First-principles data

formula & space group & system & functional & remark & result & expt. \\
\hline
Au2 Si5 Sr2 Zn1 & Amm2 & - & HSE12+SOC & - & volume 19.6 Å³/atom & - \\
Cd1 Ge1 O4 Pb1 & Pmc2$_1$ & under biaxial strain of +1.6% in the (100) plane, other dimensions fixed & HSE06 & doubtful & calculated band gap 0.26 eV & - \\
Mo2 Ni1 Pt1 Ti8 & I4/mmm & - & r2SCAN & - & energy of formation -0.27 eV/atom & - \\
Cd2 Mg1 Te4 Zn1 & Amm2 & - & PBEsol & doubtful & static permittivity 10.8 & - \\
B1 I1 Mg2 N2 & C2/c & - & HSE06 & - & volume 16.4 Å³/atom & - \\
Ba1 Si2 & P6/mmm & +1% axial strain along [11$\bar{2}$0] at fixed cross-section & BEEF-vdW & - & density of states within about 0.2 eV of the Fermi level 0.636 states/eV per atom; mean Fermi velocity 5.414 10⁵ m/s; energy relative to the unstrained cell 0.131 meV/atom; uniaxial stress, positive in tension 0.143 GPa & - \\
La1 Mg1 Y1 & I4mm & - & HSE06 & - & energy of formation -0.09 eV/atom & - \\
Rb2V2Br5Cl & Amm2 & - & PBEsol & not the ground state & largest spin moment on one atom 2.518 μB & - \\
delafossite AgAlO$_2$ & R$\bar{3}$m & at 12 GPa & LDA & - & calculated band gap 1.77 eV & AgAlO2 (R-3m) at ambient pressure: optical gap = 3.6 eV (powder, diffuse reflectance) \\
ZrNiSi4 & R-3m & on the lattice of TiNiSi4 & SCAN+rVV10 & - & calculated band gap 0.00 eV & - \\
Al2 Ni1 S4 & C2/m & - & LDA & - & largest spin moment on one atom 1.071 μB & - \\
Ge1 Nb1 Ni1 & P4/nmm & same cell size and shape as ZrNiGe & PBEsol & - & resistivity from phonons at 300 K (in the basal plane) 64.53 μΩ cm; resistivity from phonons at 300 K (along c) 60.47 μΩ cm; electron-phonon coupling constant λ 0.575; electrons' mean free path at 300 K 2.326 nm & - \\
α-Li$_2$O & - & ε_[001] = -0.5%, uniaxial & r2SCAN & - & calculated band gap 5.71 eV & unstrained Li2O (Fm-3m): optical gap = 6.6 eV (optical absorption) \\
Al1 Cd1 Ga1 Na2 O8 Zn3 & P1 & - & MACE-MPA-0 (machine-learned potential) & - & bulk modulus 98 GPa & - \\
Mo2 Si4 Ta1 Ti1 & Pmm2 & - & PET-OMat-S (machine-learned potential) & without LO-TO splitting & top optical phonon 420 cm-1 & - \\
HfTiVInC & Pmmm & - & SevenNet-0 (machine-learned potential) & - & volume 15.5 Å³/atom & - \\
Ga1 In1 P1 Sb1 & R3m & ε_[0001] = +2.4%, uniaxial & r2SCAN+rVV10 & - & volume 27.4 Å³/atom & - \\
Mg3 S1 Te2 & P$\bar{3}$m1 & - & PET-OMAD-S (machine-learned potential) & - & volume 22.8 Å³/atom & - \\
Ga2 S1 Se1 & R3m & ε_[1$\bar{1}$00] = -0.5%, uniaxial & LDA & - & volume 22.1 Å³/atom & - \\
YPd2Sn & Fm-3m & at 7.5 GPa & HSEsol & - & lowest optical phonon at the zone centre (negative if imaginary) 77.83 cm⁻¹ & - \\
Ag1 Au4 Sb3 Sr2 & P$\bar{4}$m2 & - & MN15-L & - & density of states within about 0.2 eV of the Fermi level 0.294 states/eV per atom & - \\
HfTaZn & Ima2 & - & r2SCAN & - & density 13.24 g/cm³; mean distance to the nearest neighbour 2.662 Å; lattice constant a 4.945 Å; lattice constant b 6.546 Å; lattice constant c 6.582 Å; mean distance from the Zn site to its 10 nearest neighbours 2.720 Å & - \\
Co2 Sn1 Zn1 & I4/mmm & - & HSE06 & - & density of states within about 0.4 eV of the Fermi level 0.486 states/eV per atom; spin polarisation near the Fermi level -65.54 %; largest spin moment on one atom 1.780 μB & - \\
Al1 Ga2 N3 & I$\bar{4}$m2 & - & PET-OMAD-S (machine-learned potential) & - & mean lattice thermal conductivity at 300 K 103.6 W/(m K); lattice thermal conductivity across the c axis at 300 K 115.0 W/(m K); mean lattice thermal conductivity at 300 K with a single isotope of each element 112.5 W/(m K) & - \\